Computed values

formula & symmetry & case & method & remark & result & lab value \\
\hline
Zr₄Cu₃PdAl₄ & P2/m, monoclinic & - & DFT-HSE06 & doubtful: the cells may be in different spin or electronic states, so their differences needn't come from the stated change & mixing enthalpy with respect to Imma ZrCuAl and Imma ZrPdAl -7.136 meV per atom & - \\
NbGa & P21/m & - & r2SCAN+SOC & - & density of electronic states g(E) within roughly 0.4 eV on either side of the Fermi level 0.288 states/eV per atom & - \\
ordered Ba₀.₇₅Sr₀.₂₅ & P6̄m2, hexagonal & - & DFT-r2SCAN & - & ρ_0 × λ (∥ c) 33.01 10⁻¹⁶ Ω m² & - \\
MnAg₂AuS₄ & I4̄2m, tetragonal & biaxially strained by +0.5% in the (001) plane & DFT-r2SCAN & - & atomic volume 21.6 Å³/atom & - \\
Ta2NbCN2 & Pm & +4.5% shear strain between [100] and [010] & PET-OMat-S (machine-learned potential) & without LO-TO splitting & highest optical phonon frequency at Γ 712 cm^-1 & - \\
LaAgOSe & P4/nmm & - & DFT-HSE06 & - & Debye temperature from elastic constants 276.4 K & - \\
SrCa₂Zn₃ & P4/mmm, tetragonal & - & DFT-PBEsol & - & electron-phonon resistivity at 300 K 23.4 μΩ cm & - \\
CaCdAsH & P63mc & on the lattice of CaCdPH & evGW0@PBEsol & - & computed energy gap 2.10 eV & - \\
B1 aluminium nitride & - & uniaxial strain ε = +1.6% along [111] & DFT-PBEsol & - & atomic volume 8.4 Å³/atom & unstrained AlN (P63mc): volume = 10.43 Å³/atom (diffraction) \\
CrIr₂Zn & Cmmm, orthorhombic & - & DFT-HSE06 & - & atomic volume 13.2 Å³/atom & - \\
ZrHf₂C₂ & Immm, orthorhombic & - & HISS & - & density of electronic states g(E) within roughly 0.2 eV on either side of the Fermi level 0.368 states/eV per atom & - \\
V6CuAu & Pm-3 & - & MACE-MPA-0 (machine-learned potential) & - & lowest zone-center optical phonon frequency (negative if imaginary) 83.99 cm^-1 & - \\
Zn₃TaVO₈ & Cmc2₁, orthorhombic & - & r2SCAN+D3(BJ)-ATM & doubtful & CBM effective mass 4.69 mₑ & - \\
ordered Si₀.₅Sn₀.₅ & Pmma, orthorhombic & - & DFT-PBEsol & - & atomic volume 26.7 Å³/atom & - \\
ordered GaP₀.₅As₀.₂₅Sb₀.₂₅ & P3m1, trigonal & - & SG4 & without LO-TO splitting & highest optical phonon frequency at Γ 359 cm^-1 & - \\
Co₂NiGe₂ & R3m, rhombohedral & uniaxial strain ε = -1.6% along [112̄0] & DFT-PBEsol & - & density of electronic states g(E) within roughly 0.2 eV on either side of the Fermi level 0.501 states/eV per atom; E_strained − E_unstrained 1.466 meV per atom; longitudinal stress in uniaxial tension (+) or compression (−) -2.417 GPa & - \\
Y3ScAg4 & Im-3m & - & PET-OMAD-S (machine-learned potential) & - & aggregate shear-wave velocity V_S 1.995 km s⁻¹; Debye temperature from elastic constants 237.3 K & - \\
CaLaZn & I4mm, tetragonal & - & SevenNet-l3i5 (machine-learned potential) & without LO-TO splitting & highest optical phonon frequency at Γ 120 cm^-1 & - \\
MnCo₂Sn & Fm3̄m, cubic & +3% axial strain along [110] at fixed cross-section & DFT (LDA) & - & density of electronic states g(E) within roughly 0.2 eV on either side of the Fermi level 0.366 states/eV per atom; Fermi velocity averaged over the Fermi surface 4.908 10⁵ m/s; spin polarisation near the Fermi level 74.71 %; maximum local spin moment 3.114 μ_B & unstrained MnCo2Sn (L2_1, Fm-3m): ordered moment = 3.6 μB (for Mn) \\
Fr2TlInCl6 & Fm-3m & - & DFT-HSE06 & - & lowest zone-center optical phonon frequency (negative if imaginary) -28.09 cm^-1 & - \\
2H-gallium monosulfide & - & initial space group P63/mmc & rev-vdW-DF2 & doubtful: two programs disagree under rev-vdW-DF2 & lattice thermal conductivity κ_L along c at 300 K 1.840 W m-1 K-1 & thermal conductivity = 10 W/(m K) (single crystal, in the basal plane, 295 K, steady-state heat flow) \\
zinc-blende GaN & F-43m & +2.25% uniaxial strain along [111], other dimensions held & DFT-r2SCAN & - & E_strained − E_unstrained 7.010 meV per atom; longitudinal stress in uniaxial tension (+) or compression (−) 8.787 GPa & - \\
Ba3In2O6 & I4/mmm & +1% biaxial strain in the (110) plane & MACE-MPA-0 (machine-learned potential) & - & E_strained − E_unstrained 1.900 meV per atom; average of the two in-plane principal stresses (tension taken as positive) 1.650 GPa & - \\
RbMgCsF₄ & I4mm, tetragonal & - & DFT-HSE06 & - & computed E_g^dir 8.465 eV & - \\
CaC₄Se₄ & I4₁/amd, tetragonal & - & AM05 & doubtful & hole effective mass (harmonic mean over directions) 1.177 mₑ & - \\
KMg2Cd2Bi3 & R-3m & - & DFT-PBEsol & - & G_VRH 12.97 GPa; E_Hill 33.30 GPa; single-crystal elastic constant C11 53.96 GPa; single-crystal elastic constant C12 25.67 GPa; single-crystal elastic constant C13 12.29 GPa; single-crystal elastic constant C33 34.06 GPa & - \\
AuAg & Fd3̄m, cubic & - & DFT-PBEsol & doubtful & density of electronic states g(E) within roughly 0.2 eV on either side of the Fermi level 0.306 states/eV per atom & - \\
B2 TiIr & - & - & DFT-HSE06 & - & atomic volume 14.8 Å³/atom & TiIr (P4/mmm): volume = 15.21 Å³/atom (diffraction) \\
InGa₂BAs₄ & R3m, rhombohedral & biaxially strained by -0.8% in the (0001) plane & DFT-r2SCAN & - & out-of-plane strain normal to (0001) 0.348 % & - \\
ordered Sc₀.₅In₀.₅N & R3̄m, rhombohedral & biaxially strained by +2.4% in the (0001) plane & PET-OMAD-S (machine-learned potential) & - & E_strained − E_unstrained 16.94 meV per atom; average of the two in-plane principal stresses (tension taken as positive) 9.398 GPa & - \\
ordered PbS₀.₄Se₀.₆ & I4/mmm, tetragonal & biaxially strained by +3% in the (001) plane & PET-OMAD-S (machine-learned potential) & - & atomic volume 28.9 Å³/atom & - \\
ZrNbAl₄ & P6/mmm, hexagonal & - & SevenNet-0 (machine-learned potential) & doubtful: the cell is unstable against strain in DFT & single-crystal elastic constant C44 35.79 GPa; polycrystalline Poisson's ratio ν (Hill average) 0.364; longitudinal acoustic velocity (polycrystalline average) 5.861 km s⁻¹; aggregate shear-wave velocity V_S 2.708 km s⁻¹; Debye temperature from elastic constants 350.6 K & - \\